{"compound": "ordered CaTe0.2Se0.8", "space_group": "R-3m", "method": "r²SCAN+rVV10", "atomic volume [A^3/atom]": 27}
{"compound": "Mg17AlTe18", "space_group": "P2/m", "method": "r²SCAN", "atomic volume [A^3/atom]": 34}
{"compound": "Ir9HgSn8Te2", "space_group": "P-3m1", "method": "r²SCAN", "atomic volume [A^3/atom]": 21}
{"compound": "HgZn2BeTe4", "space_group": "I-42m", "method": "r²SCAN+rVV10", "atomic volume [A^3/atom]": 28}
{"compound": "Y5Ag2Sb", "space_group": "I4/mcm", "method": "r²SCAN+rVV10", "atomic volume [A^3/atom]": 27}
{"compound": "Y4Hf5N10", "space_group": "C2/m", "method": "r²SCAN", "atomic volume [A^3/atom]": 13}
{"compound": "boron monoselenide", "space_group": "C2/m", "method": "r²SCAN+rVV10", "atomic volume [A^3/atom]": 17}
{"compound": "CaY3MgInSe8", "space_group": "Pmc21", "method": "r²SCAN+rVV10", "atomic volume [A^3/atom]": 29}
{"compound": "TlTa2S4", "space_group": "P21/m", "method": "r²SCAN", "atomic volume [A^3/atom]": 23}
{"compound": "Ca2Mg3Au9", "space_group": "C222", "method": "r²SCAN", "atomic volume [A^3/atom]": 19}
{"compound": "cuprous aluminate", "space_group": "I-4m2", "method": "HSE06", "atomic volume [A^3/atom]": 13, "lab value": "CuAlO2 (R-3m): volume = 10.04 Å³/atom (diffraction)"}
{"compound": "Gd12Ga4O23", "space_group": "Pm", "method": "r²SCAN", "atomic volume [A^3/atom]": 14}